Calculated properties

At the SCAN level, purple gold (AuAl2) (biaxially strained by -0.5% in the (111) plane) shows a mean atomic volume of 18 Å³ per atom. When unstrained AuAl2 (Fm-3m) is measured, the volume is 18.00 Å³/atom (diffraction).

According to PET-MAD-S 1.6 (machine-learned potential), AgCd2AlS4 [I-42m, no. 121] (remark: without LO-TO splitting) has a highest phonon wavenumber at q = 0 (without LO–TO splitting) of 427 cm^-1.

According to rSCAN, MgCuPd2 [P4/mmm, no. 123] (remark: doubtful) has a near-Fermi-level density of states (DOS, window half-width ≈ 0.2 eV) of 0.270 states/eV per atom.

According to HSE06, ordered Sn0.75Si0.25O2 [P3, no. 143] has an enthalpy of formation of -1.7 eV per atom.

According to PBEsol+DMFT, Zr6MnIn2 [P-62m, no. 189] has a maximum PM-phase persistent d-shell moment of 0.276 μ_B, a highest instantaneous on-site magnetic moment of the d electrons of 2.021 μ_B and a quasiparticle mass renormalization of 1.035.

At the HISS level, CsPbBiCl6 [P312] shows a calculated direct band gap of 4.839 eV.

At the HSE06 level, In2O3 [Pnnm] shows a calculated direct band gap of 2.397 eV. In the lab, In2O3 (cubic, Ia-3) shows a band gap of 2.8 eV (direct).

According to HISS, PbGe4C [I-4m2, no. 119] (3 GPa) has a mean atomic volume of 20 Å³ per atom.

At the PBEsol level, SrCo3Al2 [P6/mmm, no. 191] shows a near-Fermi-level density of states (DOS, window half-width ≈ 0.4 eV) of 1.104 states/eV per atom, a spin polarisation of the electronic states near the Fermi level of -50.23 %, a highest zone-center phonon frequency of the computed cell of 393.9 cm^-1 and a maximum spin magnetic moment on a single atom of 0.763 μ_B.

According to HSE06, SnC [P4_2/mnm, no. 136] (+1% [001] uniaxial strain, lateral dimensions fixed) (remark: doubtful: the pseudopotential, basis or grid may have caused an error) has a calculated energy band gap of 2.5 eV.

At the MS-B86bl level, chalcopyrite BeSiN2 shows a calculated energy band gap of 3.9 eV.

According to HSE06, MoSi2-type Ti2Pd [I4/mmm] (-1.5% biaxial strain in the (100) plane) has a calculated energy band gap of 0.0 eV.

At the LDA+U level, ScFeB2O6 [R-3, no. 148] (remark: not the ground state) shows a maximum spin magnetic moment on a single atom of 4.303 μ_B.

According to HSE06, Al3As2Sb [P3m1] (-1% biaxial strain in the (0001) plane) has a calculated direct band gap of 1.473 eV.

At the SevenNet-0 (machine-learned potential) level, ordered Pb2CdSe2.5S0.5 [C2/m, no. 12] shows a Debye temperature from elastic constants of 190.3 K.

According to HSE06, KNbF6 [Fm-3m] has an enthalpy of formation of -3.3 eV per atom.

At the r²SCAN+rVV10 level, Hg7S3Te4 [Imm2, no. 44] (remark: doubtful: it includes the strain energy of another functional's geometry) shows an enthalpy of formation of -0.2 eV per atom.

According to PET-OMAD-S+D3(BJ) (machine-learned potential), NaCa2BiO [P4/mmm, no. 123] has a mean atomic volume of 20 Å³ per atom.

According to PET-OMAD-S (machine-learned potential), TaW2Ga [P4/mmm, no. 123] (remark: without LO-TO splitting) has a highest phonon wavenumber at q = 0 (without LO–TO splitting) of 223 cm^-1.

At the PBEsol level, SrBi2Ga2O7 [R32] shows a mean atomic volume of 17 Å³ per atom.

According to HSE06, B5PAsSb3 [R3m, no. 160] (biaxially strained by -0.75% in the (10-10) plane) has a calculated energy band gap of 1.0 eV.

At the r2SCAN level, BeZn3STe3 [R3m, no. 160] shows an average electron effective mass of 0.26 m0.

At the r2SCAN level, thortveitite (Sc2Si2O7) ([001] axis strained uniaxially by +0.5%) shows a maximum first-shell bond length around silicon of 1.633 Å and an avg. transverse strain ε_T of -0.167 %.

According to PBEsol, PbCd3Se3Te [Pmm2, no. 25] (biaxially strained by -3% in the (010) plane) (remark: without LO-TO splitting) has a highest phonon wavenumber at q = 0 (without LO–TO splitting) of 189 cm^-1.